## alpha-Ta2C (P-3m1)
PET-MAD-S 1.6 (machine-learned potential) results
atomic volume: 13.8 Å3/atom
measured: volume = 13.77 Å³/atom (293 K, diffraction)

## Ta-Nb-Pt compound Ta8Nb2Pt (#12)
GGA-PBEsol results
atomic volume: 17.3 Å3/atom

## calcium tungsten manganese phosphide (CaWMnP2) (#119), -1% axial strain in the [100] direction
r²SCAN results
remark: doubtful
atomic volume: 17.8 Å3/atom

## TiSiC2 (R3m)
r2SCAN-L results
atomic volume: 11.7 Å3/atom

## calcium titanium sulfide (CaTiS3) (#221)
WC results
atomic volume: 20.6 Å3/atom

## Cu3Pb (R-3m)
GGA-PBEsol results
atomic volume: 15.2 Å3/atom

## indium silicide (In2Si5) (#166)
r²SCAN results
atomic volume: 19.5 Å3/atom

## TiNb2S2Se4 (P3m1)
rev-vdW-DF2 results
atomic volume: 21.4 Å3/atom

## Bi3As5Te6 (#6), (001) biaxial strain, ε = -1%
N12 results
atomic volume: 29.1 Å3/atom

## Ti-Cu compound TiCu3 (#221)
r2SCAN+rVV10 results
atomic volume: 13.0 Å3/atom

## monoclinic fergusonite LuNbO4, +1% axial strain in the [010] direction
HSE12s+SOC results
atomic volume: 11.8 Å3/atom

## vanadium niobium carbide (VNbC2) (#187), pressure: 5 GPa
mBEEF results
atomic volume: 9.8 Å3/atom

## Co-Pt-Cu compound Co2PtCu4 (#44)
GGA-PBEsol results
atomic volume: 11.7 Å3/atom

## C10H8N6 (#4), pressure: 0.5 GPa
rVV10 results
atomic volume: 9.7 Å3/atom
measured: C10H8N6 (P21) at ambient pressure: volume = 10.59 Å³/atom (172 K, diffraction)

## W-Ni-Ga compound W6NiGa (#200)
GGA-PBEsol results
atomic volume: 14.8 Å3/atom

## InGa6As6Sb (#160)
GFN1-xTB (tight binding) results
atomic volume: 24.9 Å3/atom